Computed values

Calculations on R8 Ge with GGA-PBE yield a lattice constant a of 10.01 Å and a lattice constant c of 5.977 Å.
Calculations on TaW2N3 (space group R32, rhombohedral) (under +2% of biaxial strain in the (0001) plane) with GGA-PBEsol yield a lattice constant a of 5.082 Å and a lattice constant c of 8.491 Å.
Calculations on Si substituting for B (site 2 of 4) in B2AlN3 (space group P3m1) (25% Si) with GGA-PBEsol yield a lattice constant a of 2.787 Å, a lattice constant c of 14.21 Å, a mean distance from the doped site to its 4 nearest neighbours of 1.829 Å and a change in volume per atom of 7.953 %.
With GGA-PBEsol, we obtain for low quartz (SiO2) a lattice constant a of 4.951 Å, a lattice constant c of 5.452 Å, a density of 2.586 g/cm³, a mean distance to the nearest neighbour of 1.630 Å and a shortest distance between two atoms of 1.630 Å. Experiment gives it a = 4.914, c = 5.406 Å (diffraction) and a density of 2.65 g/cm³ (α-quartz (low quartz)).
Calculations on substitutional Ge on the As site (Ge_As) in tetragonal Mn2As (1 in 8) with GGA-PBE yield a lattice constant a of 3.602 Å, a lattice constant c of 6.359 Å, a mean distance from the doped site to its 9 nearest neighbours of 2.526 Å and a change in volume per atom of 0.224 %.
With GGA-PBE, we obtain for substitutional Fe on the Mn site (Fe_Mn) in MnS (space group R-3m, rhombohedral) (1 in 14) a lattice constant a of 3.628 Å, a lattice constant c of 8.824 Å, a mean distance from the doped site to its 6 nearest neighbours of 2.523 Å and a change in volume per atom of -0.919 %.
Calculations on substitutional Ga on the Al site (Ga_Al) in CsCl-type IrAl (1 in 16) with GGA-PBEsol yield a lattice constant a of 2.993 Å, a mean distance from the doped site to its 8 nearest neighbours of 2.598 Å and a change in volume per atom of 0.193 %.
With GGA-PBEsol, we obtain for MgZn4O5 (space group Cm) a lattice constant a of 10.69 Å, a lattice constant b of 3.234 Å and a lattice constant c of 7.889 Å.
Calculations on Al2CS (space group R3m, rhombohedral) (under -2% of biaxial strain in the (0001) plane (on the ordered crystal's own axes)) with GGA-PBE yield a lattice constant a of 3.386 Å and a lattice constant c of 18.38 Å.
Calculations on Y2TaNbO8 (space group C2, monoclinic) with r²SCAN yield a lattice constant a of 7.030 Å, a lattice constant b of 10.98 Å, a lattice constant c of 5.076 Å, a density of 6.523 g/cm³, a mean distance to the nearest neighbour of 1.959 Å and a mean distance from Y to its 8 nearest neighbours of 2.361 Å.
Calculations on substitutional Sn on the Ga site (Sn_Ga) in Al3GaN4 (space group Pm-3m, cubic) (1 in 4) with GGA-PBEsol yield a lattice constant a of 4.150 Å, a mean distance from the doped site to its 6 nearest neighbours of 2.136 Å and a change in volume per atom of 4.112 %.
Calculations on a (100) slab of WP (about 11 Å thick) with LDA yield a lattice constant a of 3.212 Å, a lattice constant b of 6.191 Å, a mean distance to the nearest neighbour of 2.434 Å and a height between the outermost atoms of 10.25 Å.
With GGA-PBEsol, we obtain for substitutional Ge on the Si site (Ge_Si) in Fe3Si (space group Fm-3m, cubic) (1 in 8) a lattice constant a of 5.546 Å, a mean distance from the doped site to its 8 nearest neighbours of 2.430 Å and a change in volume per atom of 0.792 %.
With PBE+D3(BJ), we obtain for L-SbOF a lattice constant a of 8.714 Å, a lattice constant b of 4.144 Å and a lattice constant c of 5.503 Å. When it is measured, a = 8.873, b = 4.099, c = 5.483 Å (diffraction, on the paper's own axes).
With GGA-PBEsol, we obtain for Br substituting for Te (7-fold site) in Rh3Te2 (space group Cmcm) (8.33% Br) a lattice constant a of 3.697 Å, a lattice constant b of 12.33 Å, a lattice constant c of 7.714 Å, a mean distance from the doped site to its 7 nearest neighbours of 2.665 Å and a change in volume per atom of -0.237 %.
With GGA-PBEsol, we obtain for Ga substituting for Ge in Na2GeO3 (space group Cm) (1 in 6) a lattice constant a of 6.304 Å, a lattice constant b of 10.81 Å, a lattice constant c of 4.935 Å, a mean distance from the doped site to its 4 nearest neighbours of 1.846 Å and a change in volume per atom of 0.727 %.
Calculations on substitutional Zr on the Lu site (Zr_Lu) (next to 6 S) in LuSF (space group R-3m, rhombohedral) (25% Zr) with GGA-PBEsol yield a lattice constant a of 3.822 Å, a lattice constant c of 24.84 Å, a mean distance from the doped site to its 6 nearest neighbours of 2.626 Å and a change in volume per atom of -2.914 %.
Calculations on substitutional Si on the Al site (Si_Al) (site 3 of 4) in Ti2WAl9 (space group P4/mmm, tetragonal) (1 in 18) with GGA-PBEsol yield a lattice constant a of 3.949 Å, a lattice constant c of 11.67 Å, a mean distance from the doped site to its 12 nearest neighbours of 2.783 Å and a change in volume per atom of -0.781 %.
Calculations on substitutional Cl on the C site (Cl_C) (site 5 of 5) in Al4HfZrC5 (space group Cm, monoclinic) (1 in 15) with GGA-PBE yield a lattice constant a of 5.838 Å, a lattice constant b of 3.370 Å, a lattice constant c of 14.01 Å, a mean distance from the doped site to its 6 nearest neighbours of 2.688 Å and a change in volume per atom of 3.038 %.
With r²SCAN, we obtain for substitutional F on the O site (F_O) (4-fold site) in Sr2GaTaO6 (space group I4/m, tetragonal) (1 in 18) a lattice constant a of 5.597 Å, a lattice constant c of 7.907 Å, a mean distance from the doped site to its 2 nearest neighbours of 2.148 Å and a change in volume per atom of 1.013 %.
Calculations on CdSnO3 (space group C2/m, monoclinic) with GGA-PBEsol yield a lattice constant a of 11.98 Å, a lattice constant b of 3.257 Å and a lattice constant c of 7.340 Å.
Calculations on InGaAl3N5 (space group R3m, rhombohedral) with GGA-PBE yield a lattice constant a of 3.217 Å and a lattice constant c of 39.78 Å.
With GGA-PBEsol, we obtain for a Cl substitutional (Cl_Se) in trigonal Se (space group P3_221, trigonal) (1 in 27) (remark: doubtful: the k-mesh, or the interpolation on it, may be too coarse) a lattice constant a of 4.004 Å, a lattice constant c of 5.250 Å, a mean distance from the doped site to its 2 nearest neighbours of 2.762 Å and a change in volume per atom of -1.879 %.
Calculations on a Ti substitutional (Ti_W) in W (1 in 32) with GGA-PBE yield a lattice constant a of 3.182 Å, a mean distance from the doped site to its 8 nearest neighbours of 2.764 Å and a change in volume per atom of -0.096 %.
Calculations on substitutional As on the S site (As_S) (site 3 of 6) in 18R-ZnS (5.56% As) with GGA-PBEsol yield a lattice constant a of 3.788 Å, a lattice constant c of 56.16 Å, a mean distance from the doped site to its 4 nearest neighbours of 2.382 Å and a change in volume per atom of 0.765 %.
Calculations on BiSb3SeTe5 (space group Cm, monoclinic) with PBE+D3(BJ) yield a lattice constant a of 7.376 Å, a lattice constant b of 4.258 Å and a lattice constant c of 19.93 Å.
With GGA-PBE, we obtain for GaAl2BAs4 (space group Pm) a lattice constant a of 6.409 Å, a lattice constant b of 3.858 Å and a lattice constant c of 6.793 Å.
With GGA-PBE, we obtain for YB12 (space group Fm-3m, cubic) a lattice constant a of 7.490 Å, a density of 3.455 g/cm³, a mean distance to the nearest neighbour of 1.801 Å and a shortest distance between two atoms of 1.719 Å. In the lab, YB12 (Fm-3m) shows a = 7.502 Å (cubic) and a density of 3.44 g/cm³ (cubic, theoretical (X-ray) density).
Calculations on substitutional Zn on the In site (Zn_In) in InGaAlSb3 (space group P3m1, trigonal) (under +1% of biaxial strain in the (0001) plane (on the ordered crystal's own axes), 1 in 4) with GGA-PBE yield a lattice constant a of 4.548 Å, a lattice constant c of 10.88 Å, a mean distance from the doped site to its 4 nearest neighbours of 2.681 Å and a change in volume per atom of -0.694 %.
Calculations on substitutional Sb on the Nb site (Sb_Nb) (site 2 of 2) in TaNb2WO8 (space group Cmm2, orthorhombic) (25% Sb) with GGA-PBEsol yield a lattice constant a of 6.893 Å, a lattice constant b of 6.932 Å, a lattice constant c of 5.973 Å, a mean distance from the doped site to its 6 nearest neighbours of 2.271 Å and a change in volume per atom of 3.256 %.
Calculations on substitutional Sn on the Ge site (Sn_Ge) in GeSi7 (space group Pm, monoclinic) (1 in 4) with GGA-PBEsol yield a lattice constant a of 6.385 Å, a lattice constant b of 3.862 Å, a lattice constant c of 6.689 Å, a mean distance from the doped site to its 4 nearest neighbours of 2.539 Å and a change in volume per atom of 1.445 %.
With GGA-PBEsol, we obtain for TaCo2 (space group R-3m, rhombohedral) (under +1% of biaxial strain in the (111) plane) a lattice constant a of 4.739 Å and a lattice constant c of 11.44 Å.